crystal & space group & system & method & remark & highest zone-center phonon frequency [cm-1] & experimental value \\
\hline
monoclinic Bi$_{4}$Te$_{4}$SeS & P2/m, No. 10 & - & DFT-LDA & without LO-TO splitting & 181 & - \\
InAl4P4Sb & R3m & +1.5% uniaxial strain along [11-20] & GGA-PBEsol & without LO-TO splitting & 452 & - \\
rhombohedral ReB$_{2}$ & R$\bar{3}$m, No. 166 & -1.6% biaxial strain in the (10-10) plane & PET-OMAD-S (machine-learned potential) & without LO-TO splitting & 955 & - \\
trigonal ordered Mg$_{0.5}$Hg$_{0.5}$S & P3m1, No. 156 & - & r²SCAN & without LO-TO splitting & 360 & - \\
hexagonal ZrO & P$\bar{6}$2m, No. 189 & +1.8% shear strain between [0001] and [1-100] & HSE & without LO-TO splitting & 537 & - \\
monoclinic AlSc$_{2}$N$_{3}$ & C2/m, No. 12 & +0.75% shear strain between [010] and [100] & GGA-PBEsol & without LO-TO splitting & 737 & - \\
tetragonal Pd$_{4}$Mo & I4/m, No. 87 & - & r²SCAN & without LO-TO splitting & 214 & - \\
orthorhombic SnCsBr$_{3}$ & Pnma, No. 62 & - & r²SCAN & without LO-TO splitting & 189 & - \\
Bi2Te3-type In$_{2}$Te$_{3}$ & - & +2.4% uniaxial strain along [0001] & r2SCAN+D3(BJ) & without LO-TO splitting & 158 & - \\
monoclinic CdSrBa$_{2}$S$_{4}$ & P2/m, No. 10 & - & r²SCAN & without LO-TO splitting & 261 & - \\
Y2O2Te & I4/mmm & - & PET-OMAD-S (machine-learned potential) & without LO-TO splitting & 495 & - \\
orthorhombic AlCuPtAg & Pmmm, No. 47 & - & optB88-vdW & without LO-TO splitting & 245 & - \\
BaAg2GeSSe3 & P1 & +2% uniaxial strain along [100] & GGA-PBEsol & without LO-TO splitting & 354 & - \\
monoclinic CaClI & C2/m, No. 12 & +3% uniaxial strain along [001], other dimensions held & PBEsol+D3 & without LO-TO splitting & 240 & - \\
cubic PdLa$_{3}$Ba & Pm$\bar{3}$m, No. 221 & - & PET-OMAD-S (machine-learned potential) & without LO-TO splitting & 152 & - \\
tetragonal Sn$_{2}$Ru$_{2}$LaCa & P4mm, No. 99 & +3% biaxial strain in the (001) plane & r²SCAN & without LO-TO splitting & 192 & - \\
hexagonal PdNbS$_{2}$ & P$\bar{6}$m2, No. 187 & - & HSE & without LO-TO splitting & 516 & - \\
orthorhombic TiPb$_{2}$Se$_{2}$S$_{2}$ & Fmm2, No. 42 & on the lattice of Cd2TiSe2S2 & PET-OMat-S (machine-learned potential) & without LO-TO splitting & 395 & - \\
Cu2SnBr6 & R-3 & at 4 GPa & rVV10 & without LO-TO splitting & 218 & - \\
triclinic PdS$_{2}$Cl$_{6}$ & P$\bar{1}$, No. 2 & at 3 GPa & HSE06+D3 & without LO-TO splitting & 536 & - \\
MgNiTh2N4 & Pmm2 & +1.5% shear strain between [001] and [100] & PET-MAD-S 1.6 (machine-learned potential) & without LO-TO splitting & 602 & - \\
cubic PdZrSi & F$\bar{4}$3m, No. 216 & - & GGA-PBEsol & without LO-TO splitting & 268 & - \\
rock salt ZnO & - & -0.5% uniaxial strain along [001] & GGA-PBEsol & without LO-TO splitting & 254 & unstrained ZnO (P63mc): highest zone-centre phonon 551.7 cm⁻¹ (single crystal, 10 K, inelastic neutron scattering) \\
Co5Ni & P4/mmm & - & MEAM (force field) & without LO-TO splitting & 287 & - \\
LaCuSi & P63/mmc & -3% uniaxial strain along [11-20] & PET-OMat-S (machine-learned potential) & without LO-TO splitting & 297 & - \\
orthorhombic InBiPb$_{2}$S$_{5}$ & Cmc2$_{1}$, No. 36 & on the lattice of Ba2BiInS5 & PET-MAD-S 1.6 (machine-learned potential) & without LO-TO splitting & 332 & - \\
TaCuNi & P63/mmc & - & HSE & without LO-TO splitting & 242 & - \\
tetragonal BaLi$_{2}$SbP & I4mm, No. 107 & - & GGA-PBEsol & without LO-TO splitting & 373 & - \\
trigonal PbSi$_{2}$CGe$_{2}$ & P3m1, No. 156 & - & GGA-PBEsol & without LO-TO splitting & 728 & - \\
ZrS3 & P21/m & +1.5% uniaxial strain along [010] & rVV10 & without LO-TO splitting & 500 & unstrained ZrS3 (P21/m): highest zone-centre phonon 527 cm⁻¹ (298 K, Ag mode, Raman) \\
orthorhombic LiHTe & Ama2, No. 40 & - & PET-OMAD-S (machine-learned potential) & doubtful: it relaxed to a cell whose proportions differ from the given one's by over 8%; without LO-TO splitting & 1959 & - \\
tetragonal AlInBeSe$_{4}$ & I$\bar{4}$, No. 82 & - & BEEF-vdW & without LO-TO splitting & 457 & - \\